compound	symmetry	case	functional	remark	result	experimental value
InAlS₃	No. 148	-	SevenNet-0 (machine-learned potential)	without LO-TO splitting	highest-frequency Γ mode without LO–TO splitting 341 cm⁻¹	-
Nb3Co3Ni5	Cm	-	r2SCAN meta-GGA	-	net magnetization 0.20 μ_B/atom	-
MoSSe	No. 164	free-standing 2D crystal, number of layers: 2	r2SCAN+rVV10	-	ionization energy 5.99 eV	-
ordered KBr₀.₅I₀.₅(110) slab	No. 123	11.9 Å thick film	DFT (PBE)	-	electron affinity 1.95 eV	-
GeC (germanium carbide)	No. 194	free-standing 2D crystal, number of layers: 2	DFT-LDA	-	ionization energy 5.22 eV	-
hexagonal-diamond germanium	No. 194	neutral O interstitial defect (Oᵢ), (0001)-oriented, in-plane biaxial strain of +1.2%, supercell size 36 atoms	DFT (PBEsol)	-	largest displacement magnitude among host-lattice atoms 0.416 Å	-
ordered Ta₀.₅Nb₀.₅Ga₃	No. 123	Cd substituting for Ga (CdGa) (next to 8 Ga and 4 Ta), 1-in-24 replacement	PET-MAD-S 1.6 (machine-learned potential)	-	substitutional energy 1.13 eV	-
BeSiP2	R3m	-	DFT (PBEsol)	-	lattice parameter along the a axis 3.611 Å; cell length c 17.57 Å; density ρ 2.486 g/cm^3; ⟨dNN⟩ 2.168 Å; mean P–neighbor distance (4 nearest neighbors) 2.216 Å	-
Be3Ti	R-3m	-	DFT (PBEsol)	-	lattice parameter along the a axis 4.444 Å; cell length c 21.10 Å	a = 4.49, c = 21.32 Å (NbBe3 type)
K₄AgAuAs₂	No. 12	-	PET-OMAD-S+D3(BJ) (machine-learned potential)	-	formation enthalpy -0.43 eV atom⁻¹	-
ordered Cs₀.₅Rb₀.₅MgBr₁.₅I₁.₅	No. 187	-	DFT (PBEsol)	-	electron band mass 0.29 m₀	-
wurtzite zinc telluride(101̄0) slab	-	11.3 Å thick film	DFT (PBE)	-	⟨dNN⟩ 2.618 Å; slab thickness between the outermost nuclei 9.253 Å; minimum nearest-neighbour distance 2.547 Å	-
LiRuGa2	Fm-3m	-	DFT (PBE)	-	lattice parameter along the a axis 6.070 Å; density ρ 7.348 g/cm^3; ⟨dNN⟩ 2.628 Å; minimum nearest-neighbour distance 2.628 Å	a = 6.077 Å (diffraction)
Hf₂O₂STe	No. 4	-	r2SCAN meta-GGA	doubtful: it includes the strain energy of another functional's geometry	formation enthalpy -2.48 eV atom⁻¹	-
Ni₃Sn₄(001) slab	No. 12	5.0 Å thick film	r2SCAN meta-GGA	-	work function Φ 4.43 eV	-
BiI₃ (bismuth triiodide)	-	free-standing 2D crystal	DFT (PBE)	-	ionization energy 6.61 eV	-
K₂Au₂GeSe₄	-	(010) thin film, about 10 Å thick, orientation given in the ordered crystal's axes, with sulfur in place of the outermost selenium	r2SCAN meta-GGA	-	ionization energy 5.34 eV	-
ZrTiSi2	Pmc21	-	DFT (PBE)	-	theoretical band gap Eg 0.00 eV	-
BiSbBr₆	No. 5	-	DFT-LDA	-	directional harmonic mean hole mass ⟨1/mh*⟩⁻¹ 2.127 m₀	-
Hf3Sb	P63/mmc	(0001) surface, 7.7 Å film	DFT (PBEsol)	-	electronic density of states near the Fermi level (within about 0.2 eV) 1.093 states/eV per atom	-
NiCu₅(010) slab	No. 12	3.8 Å thick film	SevenNet-0 (machine-learned potential)	-	surface energy 1.63 J m⁻²	-
TaSTe(001) slab	No. 216	5.3 Å thick film	DFT (PBE)	-	electronic density of states near the Fermi level (within about 0.2 eV) 0.497 states/eV per atom	-
BiTaNbGe₂Sb	No. 44	-	DFT (PBEsol)	-	cell volume per atom 19.3 Å³ per atom	-
SrGe₂ (strontium digermanide)	No. 164	neutral missing Ge atom (VGe), Ge-rich case, periodic cell with 27 atoms	RPBE+D3	doubtful: it includes the strain energy of another functional's geometry	defect formation enthalpy ΔHf 1.18 eV	-
MgZn₅O₆	No. 157	-	rigid-ion Morse (force field)	-	bulk modulus B0 145 GPa	-
ordered W₀.₅Mo₀.₅(010) slab	No. 65	4.5 Å thick film	PET-MAD-S 1.6 (machine-learned potential)	-	surface energy 3.13 J m⁻²	-
BAlSb₂(112̄0) slab	No. 160	6.1 Å thick film	r2SCAN meta-GGA	-	work function Φ 4.10 eV	-
CoNiSi₄	No. 123	neutral missing Ni atom (VNi), 24 atoms per supercell	DFT (PBE)	-	mean outward relaxation of the nearest neighbours around the defect -0.051 Å; largest displacement magnitude among host-lattice atoms 0.194 Å	-
rock-salt NaCl	Fm-3m	(001) surface, 14.0 Å film	MS2	-	electron affinity 1.19 eV	NaCl (rock salt, Fm-3m): electron affinity 0.5 eV (single crystal, from lowering of Na work function at Na colloids in NaCl, photoconductivity versus photoemission threshold)
CdMgTe2	P3m1	(11-20) surface, 4.6 Å film	DFT-LDA	-	theoretical Eg (direct) 2.781 eV	-
TiCrCl₆	No. 146	free-standing 2D crystal, number of layers: 2	rev-vdW-DF2	-	⟨dNN⟩ 2.370 Å; vertical distance between the top and bottom atoms 8.495 Å; mean layer spacing 5.775 Å	-
Ru (ruthenium)	-	(0001) thin film, around 13 angstroms thick, outermost ruthenium swapped out for platinum	DFT (PBEsol)	-	electronic density of states near the Fermi level (within about 0.2 eV) 0.950 states/eV per atom	-